Formula; Symmetry; System; Method; Remark; Result; expt.
Zr4BN3; Pm-3m; under an applied pressure of 2 GPa; r²SCAN+SOC; -; near-Fermi-level density of states (DOS, window half-width ≈ 0.2 eV) 0.298 states/eV per atom; -
C5H3ClN2O2; P1; under an applied pressure of 2 GPa; r²SCAN+D3(BJ); without LO-TO splitting; highest phonon wavenumber at q = 0 (without LO–TO splitting) 3236 cm⁻¹; -
Ruddlesden–Popper Sr3Ti2O7; I4/mmm; -; HSE06; -; calculated E_gap 3.41 eV; band gap = 3.14 eV (powder, UV-visible diffuse reflectance)
Pt3Ag5 intermetallic; R-3m; -; rMS-RPBEl; -; enthalpy of formation 0.00 eV/atom; -
vanadium silver oxide V2AgO6; P-1; under an applied pressure of 6 GPa; HSE06; doubtful: the run may have ended in a false, metastable or unconverged electronic or spin state; calculated E_gap 0.00 eV; -
manganese silver thallium telluride MnAgTl2Te4; I-42m; -; PBEsol; -; bulk modulus K 35 GPa; -
C2N2O6S2; C2/c; under an applied pressure of 6 GPa; r²SCAN+D4+SOC; -; calculated E_gap 4.06 eV; -
WSSe; P-6m2; -0.5% isotropic strain within the (0001) plane; HSE06; -; calculated E_gap 1.28 eV; WSSe (P3m1): optical gap = 1.84 eV (film, 1 layer, photoluminescence band centre)
HfNiSi3; P2/m; -0.8% biaxial strain in the (100) plane; PBEsol; -; volume 14.4 Å³ per atom; -
barium dysprosium bismuth oxide Ba2DyBiO6; Fm-3m; under an applied pressure of 4 GPa; PBEsol; -; "unit-cell parameter a 8.502 Å; theoretical density 8.020 g/cm3; nearest-neighbor distance averaged over all atoms 2.289 Å; shortest bond length from Ba to its first coordination sphere 3.006 Å; longest Ba bond length in the first coordination shell 3.006 Å; ΔV/V -2.934 %"; Ba2DyBiO6 (ordered perovskite, Fm-3m) at ambient pressure: a = 8.583 Å
MoW2S4Te2; Cm; -; optB88-vdW; -; directionally averaged hole effective mass (harmonic mean) 0.871 m₀; -
Hf2SnSe3Te3; P3m1; -; HSE12s; -; calculated E_gap 0.00 eV; -
B1 NaH; -; -; AM05; -; "Poisson's ratio from the Hill-averaged bulk and shear moduli 0.161; polycrystalline longitudinal elastic wave velocity vl 5.814 km/s; S-wave velocity of the polycrystalline material 3.696 km/s; elastic Debye temperature θD 499.4 K"; -
Bi3SbS2Te4; R3m; -2.4% isotropic strain within the (0001) plane; r²SCAN+D3(BJ); -; volume 30.4 Å³ per atom; -
CuFeBi intermetallic; P4/nmm; -; PBEsol; -; lowest zone-center optical phonon frequency (negative if imaginary) 72.13 cm⁻¹; -
In5LiS4Se4; P-42m; uniaxial [110] strain of +2%, laterally clamped; PBEsol; doubtful; directionally averaged hole effective mass (harmonic mean) 0.405 m₀; -
C6H10N22O4; P-1; under an applied pressure of 1.5 GPa; HSE06+D3(BJ); -; calculated smallest direct gap 3.981 eV; -
Mo3CAs; Cmcm; +0.5% biaxial strain in the (001) plane; HSE06; -; calculated E_gap 0.00 eV; -
Ca3ScAu4 intermetallic; P4/mmm; -4.5% isotropic strain within the (001) plane; PBEsol; -; "near-Fermi-level density of states (DOS, window half-width ≈ 0.2 eV) 0.648 states/eV per atom; average in-plane normal stress (+ tensile, − compressive) -4.430 GPa"; -
calcium phosphide Ca5P8; C2/m; +2% (001) biaxial strain, out-of-plane dimension fixed; SevenNet-0 (machine-learned potential); -; "E(ε) − E(0) 6.562 meV/atom; average in-plane normal stress (+ tensile, − compressive) 2.196 GPa"; -
ordered Y3Sc0.5In0.5N4; P2/m; uniaxial [100] strain of +1.6%, laterally clamped; PBEsol; -; average electron effective mass 0.21 m₀; -
CoAu3 intermetallic; I4/mmm; -; LDA; not the ground state; volume 15.1 Å³ per atom; -
C8H12O4; P-1; -; r²SCAN+D3(BJ)-ATM; doubtful; directionally averaged hole effective mass (harmonic mean) 2.487 m₀; -
TiWSeS3; -; sheet; LDA; doubtful: it includes the strain energy of another functional's geometry; enthalpy of formation -0.96 eV/atom; -